Simulation summary

chalcopyrite magnesium germanium phosphide by r²SCAN -> computed largest energy gap near the Fermi level 1.727 eV, computed HOMO-LUMO gap 1.727 eV [experimental value: MgGeP2 (sphalerite, F-43m): band gap = 2.0 eV]
trigonal Mg3S5Se3Zn5 (P3m1) by LC-ωPBE -> computed largest energy gap near the Fermi level 7.327 eV, computed HOMO-LUMO gap 7.327 eV
trigonal O6SnTi2 (P-31m), substitutional Zr on the Ti site, site fraction 1/6 by GW (G0W0@HSE06) -> computed largest energy gap near the Fermi level 3.877 eV, computed HOMO-LUMO gap 3.877 eV
trigonal Cs2I6Th (P-3m1), substitutional Cl on the I site, site fraction 1/18 by CAM-B3LYP -> computed largest energy gap near the Fermi level 6.984 eV, computed HOMO-LUMO gap 6.984 eV
triclinic Al3As6B2In (P1) by M05-2X -> computed largest energy gap near the Fermi level 2.816 eV, computed HOMO-LUMO gap 2.816 eV
GaBAs2 (I-42d) by GGA-PBEsol -> computed largest energy gap near the Fermi level 0.758 eV, computed HOMO-LUMO gap 0.758 eV
BeGeAs2 (I-42d) by MS0 -> computed largest energy gap near the Fermi level 1.085 eV, computed HOMO-LUMO gap 1.085 eV
trigonal Al3InP2Sb2 (P3m1), neutral antisite Sb on the In sublattice, 32-atom supercell by r²SCAN -> computed largest energy gap near the Fermi level 0.255 eV, computed HOMO-LUMO gap 0.255 eV
tetragonal LiNaRb2Te2 (P-4m2), neutral antisite Na on the Li sublattice, 24-atom supercell by GW (G0W0@PBE) -> computed largest energy gap near the Fermi level 3.333 eV, computed HOMO-LUMO gap 3.333 eV
rhombohedral Br3LiSn (R3c), substitutional Al on the Sn site, site fraction 1/8 by GGA-PBEsol (remark: doubtful) -> computed largest energy gap near the Fermi level 1.239 eV
cubic potassium tantalate, substitutional S on the O site, 8.33% S-doped by TASK -> computed largest energy gap near the Fermi level 2.913 eV, computed HOMO-LUMO gap 2.913 eV [experimental value: undoped KTaO3 (Pm-3m): band gap = 3.5 eV (powder, diffuse reflectance)]
hexagonal Br2HK (P63/mmc) by HSE06 -> computed largest energy gap near the Fermi level 5.604 eV, computed HOMO-LUMO gap 5.604 eV